formula & space group & system & method & theoretical band gap [eV] & lab value \\
\hline
O3SnTi & P2_1/m & biaxial ε∥ = -1.2%, (010) plane & r2SCAN+rVV10 & 2.2 & unstrained O3SnTi (R-3): band gap 1.82 eV (powder, diffuse reflectance) \\
BrMgNSr & R-3m & - & DD-PBE0 & 3.4 & - \\
Cs2KLa3SeTe5 & P1 & - & DFT-HSE06 & 2.4 & - \\
NiPdSnTi & F-43m & - & AM05 & 0.0 & - \\
Ca2MgRh3 & R-3m & - & PBEsol+SOC & 0.0 & - \\
HfO4Sn & Pmn2_1 & - & DFT-r2SCAN & 1.9 & - \\
Ag2CdZr & I-4m2 & - & DFT-HSE06 & 0.0 & - \\
OSe2Zn3 & Cmc2_1 & - & DD-RSH-CAM & 2.6 & - \\
DyVO4 & I41/amd & - & DFT-HSE06 & 4.0 & band gap 3.65 eV (powder, diffuse reflectance) \\
Ba4Br4IP & Cm & - & r2SCAN0 & 3.2 & - \\
Mg3S2Te2Zn & Pmm2 & - & GW (G0W0@r2SCAN) & 3.3 & - \\
magnesium orthogermanate & Imma & uniaxial strain ε = +2% along [001] & DFT (LDA) & 3.1 & Mg2GeO4 (spinel, Fd-3m): optical gap 5.1 eV (film, spectroscopic ellipsometry) \\